SCAN run on CsTlCu2Cl4 [I222] finished: theoretical VBM–CBM gap = 2.95 eV
HSE run on NbC [Immm] finished: theoretical VBM–CBM gap = 0.00 eV [experimental value: NbC (NaCl type, Fm-3m): band gap = 0 eV (a metal, no gap)]
PBEsol+U run on ErTl3 [#221] finished: magnetic moment per atom = 0.00 μ_B/atom
HSE run on MnFe3Te4 [#111] (remark: doubtful) finished: atomic volume = 29.9 Å³/atom
r2SCAN+SOC run on MgPd4Zn3 [#123] finished: near-Fermi-level density of states (DOS, window half-width ≈ 0.2 eV) = 0.215 states/eV per atom
GGA-PBEsol run on Ag2VPO6 [#12], biaxially strained by -1% in the (100) plane (remark: doubtful) finished: effective mass of electrons = 3.06 mₑ
r²SCAN run on Sr2Cu2MgO2Se2 [#139], at 16 GPa finished: atomic volume = 14.5 Å³/atom
HSE run on α-PbO2-type silica finished: B_0 = 333 GPa [experimental value: SiO2 (amorphous, fused quartz): bulk modulus = 36.4 GPa (ultrasonic)]
GGA-PBEsol run on Tl2PbBr4 [#12], -3.6% axial strain in the [100] direction finished: m_h* (harmonic average over directions) = 0.357 mₑ, elastic strain energy = 0.891 meV per atom, longitudinal stress in uniaxial tension (+) or compression (−) = -0.180 GPa
DFT-LDA run on SnS [P21/m] finished: theoretical VBM–CBM gap = 0.23 eV [experimental value: SnS (orthorhombic, Pnma): band gap = 1.1 eV (approximate)]
r2SCAN+SOC run on CuInSb [I4mm] (remark: doubtful) finished: average electron speed at the Fermi level = 9.252 10⁵ m/s
r²SCAN run on orthorhombic barium disilicide, at 6 GPa finished: a = 8.572 Å, b = 6.487 Å, c-axis lattice parameter = 11.12 Å, density = 4.157 g/cm3, mean distance to the closest neighbouring atom = 2.665 Å, minimum distance from Ba to its nearest neighbors = 3.260 Å [experimental value: BaSi2 (Pnma): a = 8.92, b = 6.75, c = 11.57 Å (diffraction, on the paper's own axes); BaSi2 (orthorhombic BaSi2 type, Pnma) at ambient pressure: density = 3.54 g/cm³]
HSE run on N-Nb2O5 [C2/m], -1.5% biaxial strain in the (100) plane finished: strain perpendicular to the (100) plane = 1.524 %
r²SCAN run on β-cobalt pyrophosphate, parallel spin configuration finished: magnetic moment per atom = 0.55 μ_B/atom
r²SCAN run on Cu4ZnCdSi2S4Se4 [#1], ε = +1% along [010], all other strain components zero finished: m_h* (harmonic average over directions) = 0.485 mₑ, elastic strain energy = 0.670 meV per atom, longitudinal stress in uniaxial tension (+) or compression (−) = 1.208 GPa
PBEsol+DMFT run on Hf3Zr3FeSb2 [#189] finished: largest local d moment surviving at long times in the paramagnet = 0.407 μ_B, instantaneous d-shell moment (maximum over sites) = 1.789 μ_B, quasiparticle mass enhancement = 1.132